Computed values

formula; space group; observed; method; result
MnPtGe; P-6m2; MnPtGe (P-62c): saturation moment per atom = 1.1 μB (powder, 1.8 K, SQUID magnetometry); r2SCAN; "saturation magnetic polarisation Js 0.99 T; degree of spin polarisation at the Fermi energy -29 %"
TlEuMo2O8; P4/nnc; -; r2SCAN; saturation magnetic polarisation Js 0.38 T
BaSr2CaZn; P4/mmm; -; r2SCAN; "saturation magnetic polarisation Js 0.004 T; degree of spin polarisation at the Fermi energy 46 %"
C14H13CuN3OS; P-1; -; r2SCAN+rVV10; saturation magnetic polarisation Js 0.036 T
C3H15Cl3MnNO3P; P2_1; -; r2SCAN+rVV10; saturation magnetic polarisation Js 0.21 T
Zr6FeGe2; P-62m; -; r2SCAN; "saturation magnetic polarisation Js 0.19 T; degree of spin polarisation at the Fermi energy -9 %"
Na3Mn3CrS8; R-3m; -; r2SCAN; "saturation magnetic polarisation Js 0.57 T; degree of spin polarisation at the Fermi energy 100 %"
VCr2Pt9; P4/mmm; -; r2SCAN; "saturation magnetic polarisation Js 0.47 T; degree of spin polarisation at the Fermi energy 53 %"